With r2SCAN, we obtain for In3GaTe3Se [Cm] (+1.5% uniaxial strain along [010]) an average DOS within approximately ±0.2 eV of the Fermi level of 0.394 states/eV per atom, an energy relative to the unstrained structure of 0.832 meV atom⁻¹ and a σ_uniaxial (tensile > 0) of 0.665 GPa.

Calculations on TiNb4C4 [I4/m] with PBEsol yield an average DOS within approximately ±0.2 eV of the Fermi level of 0.488 states/eV per atom, a modulus of rigidity (Hill average) of 156.3 GPa, an isotropic Young's modulus in the Voigt–Reuss–Hill (VRH) scheme of 386.0 GPa, a C11 of 448.7 GPa, a C12 of 123.5 GPa and a C13 of 123.5 GPa.

With HSE06, we obtain for HgHfN2 [P3m1] a volume per atom of 14 Å³ per atom.

With PBEsol, we obtain for AgCd2AlTe4 [I-42m] a C13 of 38.95 GPa, a C33 of 56.98 GPa, a C44 of 21.41 GPa, a Poisson's ratio (Hill) of 0.345, a longitudinal sound speed in the polycrystalline material of 3.422 km/s and a polycrystalline shear wave velocity of 1.663 km/s.

Calculations on CdCr2SnO6 [R3] with HSE06 yield a volume per atom of 11 Å³ per atom.

Calculations on Cu2TiN2 [P-3m1] with PBEsol yield a K0 of 199 GPa.

Calculations on Ti5Rh3 [Im-3m] with PET-OMat-S (machine-learned potential) yield a K0 of 161 GPa.

Calculations on Al6AsP5 [Cm] (uniaxial strain ∥ [001]: +1%) with r2SCAN yield a volume per atom of 21 Å³ per atom.

With MS2, we obtain for Ba2MnTeO6 [Fm-3m] a volume per atom of 14 Å³ per atom. Measurements on Ba2MnTeO6 (Fm-3m) find a volume of 13.84 Å³/atom (100 K, diffraction).

With r2SCAN, we obtain for Hf2Fe2Ir2InGa [P-4m2] a theoretical E_gap of 0.0 eV.

With r2SCAN+D3(BJ), we obtain for C14H8S2 [P21/c] an E_form of 0.0 eV/atom.

With PBEsol, we obtain for BeHgZn3S5 [Imm2] a lowest zone-center optical phonon frequency (negative if imaginary) of 27.21 1/cm.